Formula  Symmetry  System  Theory  Remark  Theoretical E_g (direct) [eV]  measured
orthorhombic SiO2  Ama2, no. 40  (100) plane strained biaxially by +1%  HSE06@PBE  -  7.440  unstrained SiO2 (P42/mnm): optical gap = 8.75 eV (single crystal, 290 K, optical absorption threshold)
rhombohedral Y2ScGaN4  R3m, no. 160  -  DFT-r2SCAN  -  1.772  -
monoclinic GaAlAs2  Cm, no. 8  -  DFT-r2SCAN  -  1.329  -
PbZrO3  Amm2  +0.75% uniaxial strain along [010]  HSE06@PBE  -  3.948  -
trigonal Mg2SiO4  P-3m1, no. 164  under uniaxial strain of -1% in the [0001] direction  HSE06@PBE  -  6.658  unstrained Mg2SiO4 (forsterite, Pnma): optical gap = 7.5 eV (single crystal, onset of absorption, possibly excitonic, band gap may be higher, optical transmission)
HfPtS2Se2  -  2D sheet, +1.6% in-plane biaxial strain  PBE0@PBE  -  2.492  -
tetragonal GeSi5  I-4m2, no. 119  -  DFT (LDA)  -  0.506  -
orthorhombic Ge7Si  Pmm2, no. 25  (100) plane strained biaxially by -3%  DFT-HSE06  doubtful: the step to a band edge, which was taken from another method's bands, may not hold here  0.522  -
orthorhombic AlB2N3  Fmm2, no. 42  -  DFT-HSE06  -  3.680  -
orthorhombic Hg2TeO3  Pma2, no. 28  under 1 GPa pressure  PBE+D3(BJ)  -  2.124  -
monoclinic HfZrTi2O8  Pm, no. 6  (001) in-plane biaxial strain of +1.6%, no out-of-plane cell relaxation  DFT-PBEsol  -  3.260  -
monoclinic K2Hg3Pb2S8  C2, no. 5  -  PBE0@PBE  -  2.771  -
cubic Cu2O  Pn-3m, no. 224  (001) in-plane biaxial strain of +1.5%, no out-of-plane cell relaxation  PBE0  -  2.758  unstrained Cu2O (cuprite, Pn-3m): band gap = 2.2 eV
trigonal Ge5Si  P-3m1, no. 164  -  DFT-PBE  -  0.259  -
trigonal SnSi5  P31m, no. 157  -  GW (G0W0@PBE)  -  0.939  -
Pb2SbVO6  Amm2  +1.5% biaxial strain in the (100) plane  DFT (LDA)  -  1.559  -
orthorhombic AlB3N3P  Pmm2, no. 25  under 4.5 GPa pressure  GW (G0W0@PBEsol)  -  1.836  -
CaCd2P2  P-3m1  +2% biaxial strain in the (0001) plane  RPBE  -  0.947  unstrained CaCd2P2 (P-3m1): band gap = 1.58 eV (powder, photoluminescence)
tetragonal HfZrO4  P4/mmm, no. 123  under 2 GPa pressure  HSE06@PBE  -  5.244  -
Ba2OTe  R-3m  -  DFT-PBEsol  -  1.442  Ba2OTe (P4/nmm): optical gap = 3.0 eV (approximate value)
β-Ga2Se3  Cc  -1.5% biaxial strain in the (100) plane  HSE06@PBE  -  1.794  unstrained Ga2Se3 (β, Cc): band gap = 1.98 eV (300 K, electrical)
triclinic SnSiGe2O8  P-1, no. 2  -  HSE06@PBE  -  3.776  -
hexagonal Al2Se3  P61, no. 169  -  HSE06@PBE  -  3.393  Al2Se3 (defect wurtzite, P63mc): band gap = 3.1 eV (300 K)
cubic Li3Bi  Fm-3m, no. 225  -  DFT-r2SCAN  -  1.557  -
monoclinic CuMn2AsSe4  Cm, no. 8  (001) plane strained biaxially by -1%  DFT-PBEsol  -  0.290  -
ZrPCl  P3m1  -1.2% biaxial strain in the (0001) plane  GW (G0W0@PBE)  -  2.363  -
tetragonal YIn4N5  I4/mmm, no. 139  -  DFT-HSE06  -  1.165  -
monoclinic PbGe3Si2N8  C2, no. 5  -  mBJ  -  2.443  -
GaN  P63/mmc  -  PBE0@PBE  -  3.097  GaN (P63mc): band gap = 3.45 eV (298 K, direct)
cubic MgY2Se4  Fd-3m, no. 227  -  PBE0  -  2.925  -
hexagonal Mg2ZnO3  P-6m2, no. 187  under uniaxial strain of +2.4% in the [1-100] direction  DFT-PBEsol  -  2.182  -
cubic MgTiO3  Pm-3m, no. 221  -  DFT-HSE06  -  3.724  MgTiO3 (geikielite, R-3): band gap = 3.7 eV